DFT results

Task: estimate the PBE result for a free-standing 2D crystal of NiRuF₆ (remark: not the ground state).
Answer: magnetization M 0.50 μB per atom

Q: What does GW (G0W0 from PBE) give for CuAuO in Cmme, orthorhombic (at 3 GPa) (remark: doubtful: the gap is so narrow that the bands may be crossed or inverted)?
A: The calculated band-gap energy is 0.06 eV.

Q: What does RPBE give for YbTe in Fm-3m?
A: The cell volume per atom is 32.7 A^3/atom.
In experiments on YbTe (Fm-3m), the volume is 32.25 Å³/atom (diffraction).

Task: estimate the HSE06 result for zinc blende boron phosphide in F4̄3m, cubic.
Answer: calculated band-gap energy 2.15 eV
In the lab, it shows a band gap of 2.0 eV (zinc blende).